[DFT (PBEsol)] MgSc₂N (P6₃/mmc), (0001) in-plane biaxial strain of +3%: mean atomic volume = 18 Å3/atom
[DFT (r2SCAN)] LaFeSi₃ (I4mm), under uniaxial strain of -1.5% in the [110] direction: mean atomic volume = 17 Å3/atom
[DFT (r2SCAN)] Ta2Co3Al3 (P4mm): mean atomic volume = 14 Å3/atom
[optB88-vdW] Al₂GeSe (I-42d), (001) in-plane biaxial strain of -2.4%: mean atomic volume = 24 Å3/atom
[DFT (r2SCAN)] CsCl-type PdIn: mean atomic volume = 18 Å3/atom
[HSE06+D3] SiSSe (P21/c), -2% uniaxial strain along [001]: mean atomic volume = 26 Å3/atom
[DFT (r2SCAN)] Nb4Ga3 (P6/mmm): mean atomic volume = 16 Å3/atom
[DFT (r2SCAN)] CoGa₂Al₆ (P-62m): mean atomic volume = 16 Å3/atom
[rev-vdW-DF2] TaRh₂Al (P4/mmm), under uniaxial strain of -2% in the [110] direction: mean atomic volume = 14 Å3/atom
[DFT (PBEsol)] Cd₄N₃ (I4/mmm): mean atomic volume = 15 Å3/atom
[r²SCAN+D3(BJ)] ZrSSe (Cm): mean atomic volume = 24 Å3/atom
[DFT (r2SCAN)] AgCu₂Al₄ (R-3m): mean atomic volume = 17 Å3/atom
[r²SCAN+SOC] YAg (Cmcm): mean atomic volume = 25 Å3/atom; vs lab value: YAg (Pm-3m): volume = 23.52 Å³/atom (diffraction)
[EAM (force field)] Fe₆Pt₅Ni (Immm), (100) in-plane biaxial strain of -1%: mean atomic volume = 12 Å3/atom
[DFT (r2SCAN)] Ni₄Cu₅Sn₃ (P3m1), (11-20) in-plane biaxial strain of +1%: mean atomic volume = 13 Å3/atom
[r²SCAN+D3(BJ)] C11H12FIN4O3 (P1): mean atomic volume = 10 Å3/atom; vs lab value: volume = 10.30 Å³/atom (293 K, diffraction)
[rev-vdW-DF2] Sb2S7 (P-1), -2% biaxial strain in the (001) plane: mean atomic volume = 25 Å3/atom
[rMS-RPBEl] Ti5In3 (Cmmm): mean atomic volume = 19 Å3/atom
[DFT (r2SCAN)] Hg₂Be₃S₄Se (I-4m2): mean atomic volume = 19 Å3/atom
[DFT (PBEsol)] Ni₄CuIn (F-43m): mean atomic volume = 12 Å3/atom
[MACE-MPA-0 (machine-learned potential)] RbScGaF₇ (Amm2), under uniaxial strain of +2.4% in the [001] direction: mean atomic volume = 14 Å3/atom
[DFT (r2SCAN)] orthorhombic silver indium sulfide: mean atomic volume = 25 Å3/atom; vs lab value: volume = 24.22 Å³/atom (diffraction)
[DFT (r2SCAN)] CdBeZn₂S₄ (I-42m): mean atomic volume = 19 Å3/atom
[mBEEF] C15 ZrCo2 (Fd-3m): mean atomic volume = 13 Å3/atom; vs lab value: volume = 13.89 Å³/atom (diffraction)
[DFT (r2SCAN)] Ag4Cu5 (I4/mmm): mean atomic volume = 14 Å3/atom
[hybrid DFT (HSE06)] Sc4InGaN2 (P-6m2): mean atomic volume = 16 Å3/atom
[DFT (r2SCAN)] Tl2SeCl4Br2 (I4/mmm), -1.5% biaxial strain in the (001) plane: mean atomic volume = 28 Å3/atom
[DFT (r2SCAN)] PbCdSe₂ (I-42d): mean atomic volume = 34 Å3/atom
[SevenNet-l3i5 (machine-learned potential)] Ca₂Ni₃ (P-3m1): mean atomic volume = 23 Å3/atom
[DFT (r2SCAN)] niobium diarsenide (C2/m), (100) in-plane biaxial strain of -3%: mean atomic volume = 17 Å3/atom; vs lab value: unstrained NbAs2 (C2/m): volume = 18.01 Å³/atom (295 K, diffraction)
[rVV10] C₆H₁₆Cu₂N₂O₁₂ (P-1), at 0.5 GPa: mean atomic volume = 9 Å3/atom; vs lab value: C6H16Cu2N2O12 (P-1) at ambient pressure: volume = 9.22 Å³/atom (293 K, diffraction)
[DFT (r2SCAN)] Ba₇Bi₃O₂ (I4/mmm): mean atomic volume = 36 Å3/atom